formula, space group, case, theory, remark, result, measured
Pt2ZnGe2, P-3m1, -, HSE, -, volume per atom 16.8 Å3/atom, -
K2TaBr6, Fm-3m, -, WC, -, volume per atom 30.4 Å3/atom, -
Pu2InSi, P4/mmm, -, PET-OMat-S (machine-learned potential), not the ground state, enthalpy of formation -0.31 eV per atom, -
Ti2Cu3, I4/mmm, ε_biax = -0.5% in the (001) plane, SevenNet-l3i5 (machine-learned potential), -, volume per atom 13.9 Å3/atom, unstrained Ti2Cu3 (I4/mmm): volume = 13.77 Å³/atom (diffraction)
ordered Mg0.8Zn0.2S0.8Se0.2, P1, -, r²SCAN, -, volume per atom 22.6 Å3/atom, -
alpha-oxygen (O), -, -1% axial strain in the [010] direction, r2SCAN+D3(BJ), -, maximum site-projected spin moment 0.659 Bohr magnetons; total energy per atom referenced to zero strain 0.063 meV per atom; applied uniaxial stress (σ > 0 for tension) -0.050 GPa, -
Rb2NaCoH6, P-3m1, shear strain of +2.4% between the [0001] and [1-100] directions, DD-r2SCANH, -, calculated lowest direct bandgap 6.431 eV; median of the energy distribution of optical transitions 12.08 eV, -
USb, P63/mmc, B4-type starting model, r²SCAN, doubtful; without LO-TO splitting, ω_max(Γ) 144 cm^-1, -
chalcopyrite-type CuPN2, -, ε_biax = +2.4% in the (001) plane, r2SCAN+D3(BJ), -, calculated VBM–CBM gap 2.19 eV, -
Ta3TiMo2Pt2, I4mm, -, HSE, -, calculated VBM–CBM gap 0.00 eV, -
CsRbOsO4, I-4, -, LDA, -, calculated VBM–CBM gap 1.45 eV, -
HgCd2SnS4, Cmmm, -, PET-MAD-S 1.6 (machine-learned potential), -, "Voigt–Reuss–Hill shear modulus 20.33 GPa; VRH Young's modulus 55.07 GPa; VRH Poisson's ratio 0.355; speed of sound (longitudinal, polycrystalline) 3.706 km s⁻¹; S-wave velocity of the polycrystalline material 1.758 km s⁻¹; Θ_D (elastic) 212.7 K", -
Ru3GaC, Pm-3m, -, BLYP, -, DOS within ~0.2 eV of E_F 1.094 states/eV per atom, -
HfPdSb, P-62m, -, PET-OMat-S (machine-learned potential), -, "C44 55.52 GPa; VRH Poisson's ratio 0.371; speed of sound (longitudinal, polycrystalline) 3.946 km s⁻¹; S-wave velocity of the polycrystalline material 1.786 km s⁻¹; Θ_D (elastic) 221.7 K", -
SnS2O8, C2/m, pressure: 2 GPa, r2SCAN+rVV10, doubtful, hole effective mass (harmonic mean over directions) 4.321 m_e, -
Co6Al5Ga3, Pm, Pm order with 58% unlike pairs, r2SCAN+rVV10, doubtful: it includes the strain energy of another functional's geometry, enthalpy of formation -0.33 eV per atom, -